compound & symmetry & case & method & volume [Å³ per atom] & experiment \\
\hline
Ca$_{3}$Ga$_{3}$TaSi$_{2}$O$_{14}$ & P321 & - & HSE06 hybrid DFT & 12.4 & volume 12.35 Å³/atom (diffraction) \\
P$_{2}$Te$_{3}$ & R$\bar{3}$m & - & HSE06+D3 & 23.7 & - \\
Li$_{3}$Ba$_{2}$TaN$_{4}$ & C2/c & - & r2SCAN+rVV10 & 15.2 & - \\
TlAg11V12F72 & C2/m & - & r2SCAN meta-GGA & 14.3 & - \\
La3SiO2N3 & Fmm2 & - & r2SCAN meta-GGA & 14.3 & - \\
TaNb$_{6}$Sb & Pm$\bar{3}$ & - & DFT (PBEsol) & 17.9 & - \\
Ga$_{3}$AlP$_{4}$ & P$\bar{4}$3m & - & HSE06 hybrid DFT & 20.4 & - \\
Ba$_{2}$Ti$_{5}$O$_{9}$ & Pmm2 & - & r2SCAN+U & 12.4 & - \\
Sc$_{17}$AlMo$_{3}$O$_{36}$ & P1 & - & r2SCANh & 11.2 & - \\
Bi$_{16}$MnSn$_{15}$O$_{56}$ & P$\bar{1}$ & - & r2SCAN meta-GGA & 13.7 & - \\
AgPb$_{15}$Te$_{24}$ & P1 & - & r2SCAN+rVV10 & 33.5 & - \\
Pb$_{2}$CdI$_{6}$ & P$\bar{3}$1m & - & r2SCAN+rVV10 & 40.6 & - \\
InGa$_{7}$O$_{12}$ & P$\bar{1}$ & - & HSE06 hybrid DFT & 10.9 & - \\
Mn$_{3}$Pt$_{12}$In & P4/mmm & - & r2SCAN meta-GGA & 15.2 & - \\
NbIrTe$_{4}$ & P2/m & - & r2SCAN+rVV10 & 27.2 & - \\
Gd$_{2}$W$_{2}$O$_{9}$ & P2$_{1}$/c & - & r2SCAN meta-GGA & 12.4 & - \\
BaAlH$_{5}$ & Pmn2$_{1}$ & - & r2SCAN meta-GGA & 14.0 & - \\
Ca$_{2}$Rh$_{3}$Zn & R$\bar{3}$m & - & r2SCAN meta-GGA & 17.6 & - \\
MnCo$_{7}$Si$_{16}$ & Fm$\bar{3}$m & NM calculation & r2SCAN meta-GGA & 12.6 & - \\
SrGe(BO$_{3}$)$_{2}$ & R$\bar{3}$ & - & r2SCAN meta-GGA & 10.8 & - \\
AcCu$_{2}$Zn$_{9}$ & I4$_{1}$/amd & - & r2SCAN meta-GGA & 15.7 & - \\
SrCu$_{16}$Fe$_{7}$Sn$_{8}$Se$_{32}$ & I$\bar{4}$2m & - & r2SCAN meta-GGA & 23.5 & - \\
GdGaO$_{3}$ & Pnma & - & HSE06 hybrid DFT & 11.2 & - \\
AgBO$_{2}$ & Cc & - & r2SCAN meta-GGA & 14.3 & - \\
Ga$_{4}$SbAs$_{3}$ & P$\bar{4}$3m & - & r2SCAN+rVV10 & 23.9 & - \\
Sr8BeMn3Ge8O4S24 & I-4 & - & r2SCAN meta-GGA & 23.2 & - \\
LaMg$_{4}$Al$_{2}$ & Pnnm & NM calculation & r2SCAN meta-GGA & 23.4 & - \\
BaTe$_{2}$S & P$\bar{4}$2$_{1}$m & - & r2SCAN+rVV10 & 33.1 & - \\
olivine-type Cd$_{2}$GeO$_{4}$ & - & - & r2SCAN meta-GGA & 13.8 & volume 13.54 Å³/atom (diffraction) \\
Sr$_{7}$Mg$_{16}$GaO$_{24}$ & Fmm2 & - & r2SCAN meta-GGA & 12.2 & - \\
Ag2ZnSnTe2Se2 & C2 & - & r2SCAN+rVV10 & 28.6 & - \\
Ti$_{6}$Co$_{5}$ & Cmmm & - & r2SCAN meta-GGA & 14.0 & - \\